{"formula": "VMn6Al5", "sg": "No. 71", "xc": "DFT-r2SCAN", "elastic constant (C11) [GPa]": 213, "elastic constant (C12) [GPa]": 75.6, "elastic constant (C13) [GPa]": -7.6, "elastic constant (C22) [GPa]": 106, "elastic constant (C23) [GPa]": 78.7, "elastic constant (C33) [GPa]": 215}
{"formula": "hcp terbium", "sg": "No. 194", "xc": "DFT-r2SCAN", "elastic constant (C11) [GPa]": 78.9, "elastic constant (C12) [GPa]": 25.2, "elastic constant (C13) [GPa]": 20.1, "elastic constant (C33) [GPa]": 77.6, "elastic constant (C44) [GPa]": 24.8, "measured": "C11 67.88 GPa (α, hcp, single crystal, 300 K, adiabatic), C12 24.32 GPa (α, hcp, single crystal, 300 K, adiabatic), C13 21.8 GPa (hexagonal, single crystal, 298 K), C33 74.4 GPa (single crystal), C44 21.4 GPa (single crystal, 295 K, ultrasonic pulse superposition)"}
{"formula": "RbBi2Br7", "sg": "P-1", "xc": "r2SCAN+rVV10", "elastic constant (C44) [GPa]": 6.8, "elastic constant (C55) [GPa]": 6.0, "elastic constant (C66) [GPa]": 6.1, "elastic constant (C14) [GPa]": 1.2, "elastic constant (C15) [GPa]": -0.4, "elastic constant (C16) [GPa]": 0.9}
{"formula": "BaAg2Nb2O7", "sg": "No. 44", "xc": "DFT-r2SCAN", "elastic constant (C44) [GPa]": 45.3, "elastic constant (C55) [GPa]": 61.8, "elastic constant (C66) [GPa]": 26.1}
{"formula": "In2Cr3F8", "sg": "No. 2", "xc": "r2SCAN+U+rVV10", "elastic constant (C44) [GPa]": 11.4, "elastic constant (C55) [GPa]": 4.7, "elastic constant (C66) [GPa]": 16.6, "elastic constant (C14) [GPa]": 2.6, "elastic constant (C15) [GPa]": 2.3, "elastic constant (C16) [GPa]": -6.8}
{"formula": "AgZn6Al2", "sg": "No. 12", "xc": "DFT-r2SCAN", "elastic constant (C44) [GPa]": 65.2, "elastic constant (C55) [GPa]": 43.6, "elastic constant (C66) [GPa]": 42.7, "elastic constant (C15) [GPa]": 25.3, "elastic constant (C25) [GPa]": -3.7, "elastic constant (C35) [GPa]": 35.4}
{"formula": "Pt4Ga3Ge", "sg": "Pm", "xc": "DFT-r2SCAN", "elastic constant (C46) [GPa]": -0.8}
{"formula": "Ca2In", "sg": "No. 62", "xc": "DFT-r2SCAN", "elastic constant (C11) [GPa]": 42.6, "elastic constant (C12) [GPa]": 18.7, "elastic constant (C13) [GPa]": 13.0, "elastic constant (C22) [GPa]": 65.4, "elastic constant (C23) [GPa]": 21.1, "elastic constant (C33) [GPa]": 60.8}
{"formula": "Mg4In7Bi", "sg": "No. 12", "xc": "DFT-r2SCAN", "elastic constant (C46) [GPa]": -1.0}
{"formula": "Hf2Zn3Ga3", "sg": "No. 47", "xc": "DFT-r2SCAN", "elastic constant (C44) [GPa]": 80.5, "elastic constant (C55) [GPa]": 81.8, "elastic constant (C66) [GPa]": 85.4}
{"formula": "Y2Pt5Si2", "sg": "No. 123", "xc": "DFT-r2SCAN", "elastic constant (C11) [GPa]": 223, "elastic constant (C12) [GPa]": 116, "elastic constant (C13) [GPa]": 147, "elastic constant (C33) [GPa]": 259, "elastic constant (C44) [GPa]": 86.2, "elastic constant (C66) [GPa]": 36.8}
{"formula": "Ti4TaNi5Sn5", "sg": "No. 160", "xc": "DFT-r2SCAN", "elastic constant (C11) [GPa]": 244, "elastic constant (C12) [GPa]": 90.5, "elastic constant (C13) [GPa]": 92.7, "elastic constant (C33) [GPa]": 241, "elastic constant (C44) [GPa]": 79.7, "elastic constant (C14) [GPa]": 4.4}